Formula & Symmetry & System & observed & Method & Remark & Result \\
\hline
TiN & - & biaxially strained by +1% in the (111) plane & - & LAK & - & DOS within ~0.2 eV of E$_F$ 0.436 states/eV per atom; mean magnitude of the group velocity on the Fermi surface 6.897 10⁵ m/s; energy relative to the unstrained structure 3.901 meV atom⁻¹; average in-plane stress (σ$_{xx}$ + σ$_{yy}$)/2 (tensile > 0) 5.778 GPa \\
Ag$_2$B$_2$Te$_3$Se & C2 & - & - & PET-OMat-S (machine-learned potential) & - & compression modulus 56 GPa \\
MgCaCs$_2$F$_6$ & Fm$\bar{3}$m & - & - & HSE06+BSE & - & lowest direct exciton binding energy 1.230 eV; lowest bright exciton energy 8.289 eV; n(589 nm) with excitonic effects 1.600 \\
Ag4C2S5O & P1 & - & - & r2SCAN & - & V/N 20.2 Å³ per atom \\
Zn$_2$Pt$_6$Ca$_3$Sr & R3m & - & - & r2SCAN & - & formation energy from the elements -0.95 eV atom⁻¹ \\
InAl2PAs2 & P3m1 & +2% uniaxial strain along [0001] & - & DD-PBE0 & - & calculated band gap E$_g$ 1.31 eV \\
AgMgCa & I4mm & - & - & PET-OMat-S (machine-learned potential) & - & compression modulus 40 GPa \\
cubic TaKO$_3$ & - & applied [001]–[110] shear of +1.8% & unstrained TaKO3 (Pm-3m): smallest direct gap 4.15 eV (295 K, spectroscopic ellipsometry) & DD-RSH-CAM & - & calculated direct gap E$_g$,dir 5.262 eV \\
Ge$_4$SnSe$_3$Te$_2$ & R3m & - & - & r2SCAN & - & electron band mass 0.25 m₀ \\
TaAgO$_3$ & C2/m & - & - & r2SCAN & - & calculated band gap E$_g$ 2.21 eV \\
ZnCu$_3$Y$_2$ & R$\bar{3}$m & - & - & N12 & - & V/N 17.3 Å³ per atom \\
TlPtNb & F$\bar{4}$3m & - & - & PBEsol & - & electron band mass 0.15 m₀ \\
Al$_6$PdLu$_2$ & P$\bar{3}$m1 & - & - & r2SCAN & - & theoretical density 6.260 g cm⁻³; mean nearest-neighbor separation 2.651 Å; unit-cell parameter a 5.691 Å; c 5.846 Å; mean Lu-site bond distance (CN = 18) 3.293 Å \\
scheelite-type CaMoO4 & I41/a & +2% biaxial strain in the (001) plane & - & PBEsol & - & energy relative to the unstrained structure 4.967 meV atom⁻¹; average in-plane stress (σ$_{xx}$ + σ$_{yy}$)/2 (tensile > 0) 2.959 GPa \\
MoP$_2$ & Cmc2$_1$ & applied [001]–[010] shear of +4.5% & - & r2SCAN & - & mean nearest-neighbor separation 2.263 Å; minimum first-shell coordination distance d$_{min}$ of Mo 2.470 Å; maximum distance from Mo to its first-shell neighbors 2.557 Å \\
GaIn$_2$Ca$_3$ & Cmmm & - & - & rev-vdW-DF2 & - & formation energy from the elements -0.50 eV atom⁻¹ \\
wurtzite CdSe & P63mc & -1% biaxial strain in the (10-10) plane & - & PET-OMat-S (machine-learned potential) & - & energy relative to the unstrained structure 1.251 meV atom⁻¹; average in-plane stress (σ$_{xx}$ + σ$_{yy}$)/2 (tensile > 0) -0.677 GPa \\
Al$_3$Co$_2$W & P4/mmm & - & - & r2SCAN & - & V/N 12.5 Å³ per atom \\
AlGa$_2$La$_2$As$_5$ & I$\bar{4}$m2 & fixed In$_2$Ga$_2$AlAs$_5$ cell & - & HSE06 & - & calculated direct gap E$_g$,dir 0.726 eV \\
Lu$_4$N$_3$ & I4/mmm & - & - & r2SCAN+SOC & - & DOS within ~0.2 eV of E$_F$ 0.278 states/eV per atom \\
CuBa$_2$O$_4$ & I4/mmm & - & - & PBEsol & - & phonon-limited basal-plane resistivity at 300 K 61.31 μΩ·cm; λ$_e$-ph 0.387; mean free path l$_e$ of conduction electrons at 300 K 3.032 nm \\
MoMgO$_4$ & Cmcm & - & - & rVV10 & - & hole effective mass m$_h$* harmonically averaged over directions 1.424 m₀; G$_{VRH}$ 41.01 GPa; isotropic Young's modulus in the Voigt–Reuss–Hill (VRH) scheme 101.2 GPa; Poisson's ratio (Voigt–Reuss–Hill average) 0.233; aggregate compressional wave velocity V$_P$ 5.552 km s⁻¹ \\
BaNiO2 & Cmcm & +3.6% shear strain between [001] and [010] & - & LDA & - & lowest optical phonon frequency at Γ (imaginary shown as negative) 56.63 1/cm \\
hcp Au & P6$_3$/mmc & [11$\bar{2}$0] axis strained uniaxially by +0.5% & - & LDA & doubtful: the k-mesh, or the interpolation on it, may be too coarse & energy relative to the unstrained structure 0.178 meV atom⁻¹; σ (uniaxial, tension positive) 0.554 GPa \\
Cd2Hg2SSe3 & P3m1 & - & - & LDA & - & calculated band gap E$_g$ 0.00 eV \\
AlIn$_4$P$_4$As & I$\bar{4}$m2 & - & - & GFN1-xTB (tight binding) & - & lowest optical phonon frequency at Γ (imaginary shown as negative) 33.25 1/cm \\
PbLi$_2$GeSe$_2$S$_2$ & Fmm2 & - & - & r2SCAN & - & V/N 22.4 Å³ per atom \\
CuRuZr$_4$ & Cmmm & biaxially strained by -1% in the (100) plane & - & HISS & - & DOS within ~0.2 eV of E$_F$ 0.484 states/eV per atom; energy relative to the unstrained structure 2.701 meV atom⁻¹; average in-plane stress (σ$_{xx}$ + σ$_{yy}$)/2 (tensile > 0) -2.219 GPa \\
VW$_2$Ti$_3$ & P4/mmm & - & - & SevenNet-0 (machine-learned potential) & not the ground state & lowest optical phonon frequency at Γ (imaginary shown as negative) 54.84 1/cm \\
AlInCl$_6$ & C2 & biaxially strained by +1% in the (001) plane & - & rVV10 & - & V/N 25.1 Å³ per atom \\
In$_4$Se$_3$S & Cm & - & - & HSE06+D3(BJ) & - & lowest optical phonon frequency at Γ (imaginary shown as negative) 43.29 1/cm \\
La2InGa3Al4 & Amm2 & -0.8% uniaxial strain along [001] & - & r2SCAN & - & unit-cell parameter a 6.210 Å; unit-cell parameter b 6.175 Å; c 11.09 Å; theoretical density 5.544 g cm⁻³; mean nearest-neighbor separation 2.735 Å; minimum first-shell coordination distance d$_{min}$ of In 2.670 Å \\